First-principles data

Calculations on C$_{20}$H$_{20}$AsF$_{6}$O$_{4}$S$_{12}$ (P$\bar{1}$) (P = 3 GPa) with rVV10 yield a calculated energy band gap of 0.00 eV. Calculations on Al$_{4}$MnPd$_{5}$ (P4/mmm) with PBEsol+SOC (remark: not the ground state; doubtful) yield a DOS within ~0.2 eV of E$_{F}$ of 0.417 states/eV per atom. With HSE06, we obtain for Y$_{2}$Cu$_{2}$In (P4/mbm) (uniaxial [110] strain of +2.4%) (remark: doubtful) a strain-induced change in total energy of 2.476 meV per atom. With r²SCAN+SOC, we obtain for Zr$_{2}$Ir$_{3}$CuSi$_{4}$ (P$\bar{4}$m2) ((001) in-plane biaxial strain of +3%, no out-of-plane cell relaxation) a DOS within ~0.2 eV of E$_{F}$ of 0.409 states/eV per atom. Calculations on TaNbCo3Al3 (P4mm) with PBEsol yield a volume of 13.6 A^3/atom. With r2SCAN, we obtain for ZrAlNi$_{6}$ (P4/mmm) (same cell size and shape as ZrCoNi$_{6}$) a bulk modulus K of 201 GPa. With r2SCAN, we obtain for SrPd$_{2}$Si$_{2}$ (P4/nmm) (shear strain of +3.38% between the [001] and [110] directions) a DOS within ~0.2 eV of E$_{F}$ of 0.428 states/eV per atom, a strain-induced change in total energy of 3.780 meV per atom and a shear stress of 1.941 GPa. Calculations on C$_{5}$FeO$_{5}$ (C2/c) (P = 4 GPa) with LDA yield a calculated energy band gap of 3.40 eV. Calculations on GaAl$_{2}$As$_{3}$ (P3m1) ((0001) in-plane biaxial strain of +3.6%, no out-of-plane cell relaxation) with PBEsol yield a directional harmonic mean hole mass ⟨1/m$_{h}$*⟩⁻¹ of 0.127 m0 and a direction-averaged in-plane stress σ$_{ip}$ (positive for tension) of 5.415 GPa. With r2SCAN, we obtain for 1T-PdSe2 (P-3m1) (started as octahedral (1T)) a DOS within ~0.2 eV of E$_{F}$ of 0.382 states/eV per atom and a mean Fermi speed of 5.447 10⁵ m/s. With HSE06, we obtain for Nb$_{3}$NiO$_{8}$ (Cm) a volume of 13.0 A^3/atom. With MACE-MPA-0 (machine-learned potential), we obtain for IrGa$_{2}$O$_{6}$ (Pnnm) (uniaxial [100] strain of +1%) a strain-induced change in total energy of 0.132 meV per atom and a uniaxial stress σ (positive in tension) of 0.391 GPa. With DD-RSH-CAM, we obtain for RbMgNaTe$_{2}$ (I$\bar{4}$m2) a calculated energy band gap of 3.01 eV. With HSE06, we obtain for Cs$_{2}$RbKCd$_{4}$Sb$_{4}$ (C2/m) a calculated energy band gap of 0.70 eV. Calculations on TaW$_{7}$ (Cmmm) with LAK yield a DOS within ~0.2 eV of E$_{F}$ of 0.329 states/eV per atom. Calculations on CrCo7 (P4/mmm) (+3% biaxial strain in the (001) plane, other dimensions held) with TASK yield a DOS within ~0.2 eV of E$_{F}$ of 0.981 states/eV per atom, a DOS spin polarization near E$_{F}$ of -40.61 % and a maximum atom-resolved spin moment of 2.987 μ_B. With PBEsol, we obtain for HfPtCuIn (F$\bar{4}$3m) a DOS within ~0.4 eV of E$_{F}$ of 0.361 states/eV per atom. With AM05, we obtain for Hg$_{6}$Cu (R$\bar{3}$m) an enthalpy of formation of 0.12 eV per atom. Calculations on ZnSe (I$\bar{4}$3m) with LDA yield a volume of 27.8 A^3/atom. Experimentally, ZnSe (F-43m) has a volume of 22.55 Å³/atom (diffraction). With TASK, we obtain for CsCuSe (P6$_{3}$/mmc) a calculated energy band gap of 1.43 eV. Calculations on CrCo3Te4 (P-43m) with MGGAC yield a net spin moment of 0.88 Bohr magnetons per atom. With PET-MAD-S 1.6 (machine-learned potential), we obtain for tetragonal SrHfO$_{3}$ (+1.5% uniaxial deformation along [110], cell otherwise fixed) a strain-induced change in total energy of 2.798 meV per atom and a uniaxial stress σ (positive in tension) of 4.327 GPa. Calculations on Cr$_{5}$AlSi$_{4}$ (P4/mmm) with PBEsol yield a DOS within ~0.2 eV of E$_{F}$ of 0.958 states/eV per atom and a maximum atom-resolved spin moment of 1.792 μ_B. With HSE06+D3, we obtain for CS$_{2}$ (P4$_{2}$/mnm) (P = 3 GPa) a lowest q = 0 optical phonon frequency ν$_{opt}$ (minus sign if imaginary) of 73.53 cm-1. Calculations on Ti$_{2}$RuSi$_{2}$ (P4/mbm) (uniaxial [100] strain of -0.8%) with r2SCAN yield a cell parameter along the c axis of 3.847 Å, a mass density of 5.794 g cm⁻³, a ⟨d$_{NN}$⟩ of 2.450 Å, a d$_{min}$(Ti–first shell) of 2.560 Å, a maximum distance from Ti to its first-shell neighbors of 3.232 Å and a mean transverse normal strain of 0.289 %. With PET-OMat-S (machine-learned potential), we obtain for ZrNi2As2 (I4/mmm) an arithmetic mean of the Voigt and Reuss shear moduli of 20.26 GPa, a polycrystalline Young's modulus (Hill) of 58.00 GPa, an elastic stiffness coefficient c$_{11}$ of 211.5 GPa, an elastic stiffness coefficient c$_{12}$ of 95.12 GPa, an elastic stiffness coefficient c$_{13}$ of 123.9 GPa and an elastic stiffness coefficient c$_{33}$ of 165.1 GPa. With BEEF-vdW, we obtain for Zr4PtCu (I422) (-2% biaxial strain in the (100) plane) a calculated energy band gap of 0.00 eV. With SCAN, we obtain for ZrMnGe (I4/mmm) (+0.75% uniaxial strain along [001]) (remark: doubtful) a strain-induced change in total energy of 0.645 meV per atom and a uniaxial stress σ (positive in tension) of 1.548 GPa. Calculations on Pb$_{2}$ZnSeTe$_{2}$ (I4/mmm) with PBEsol yield a DOS within ~0.2 eV of E$_{F}$ of 0.155 states/eV per atom. Calculations on Ca2ZnO3 (P-3m1) with SevenNet-l3i5 (machine-learned potential) yield a bulk modulus K of 117 GPa. With PBEsol, we obtain for Rb$_{6}$O$_{2}$ClBr (Cmmm) a bulk modulus K of 19 GPa. Calculations on La$_{5}$ScAs$_{6}$ (C2/m) with PBEsol yield a volume of 27.1 A^3/atom.